SrBaCl$_4$ (space group P4/mmm), (110) biaxial strain, ε = +1.6% by GGA-PBEsol => V/N 30.2 Å^3/atom
GeBi$_2$Te$_4$ (space group R$\bar{3}$m), (10$\bar{1}$0) biaxial strain, ε = -1% by rVV10 => V/N 33.5 Å^3/atom; vs experiment: unstrained GeBi2Te4 (R-3m): volume 29.61 Å³/atom (diffraction)
ThCr2Si2-type BaRh2As2 (space group I4/mmm), +1% uniaxial strain along [001] by PET-MAD-S 1.6 (machine-learned potential) => V/N 21.6 Å^3/atom
CsHTe (space group P21/m), at 1 GPa by GGA-PBEsol => V/N 30.7 Å^3/atom
NaLi2MoO4 (space group P-421m) by CHGNet 0.3.0 (machine-learned potential) => V/N 10.1 Å^3/atom
Freon 13 (CClF$_3$) (space group Cmc2$_1$), pressure: 3 GPa by LDA => V/N 12.0 Å^3/atom
full-Heusler SnNi$_2$Hf (space group Fm$\bar{3}$m) by N12 => V/N 14.9 Å^3/atom; vs experiment: volume 15.19 Å³/atom (diffraction)
Li2CaMgF6 (space group R3) by GGA-PBEsol => V/N 11.1 Å^3/atom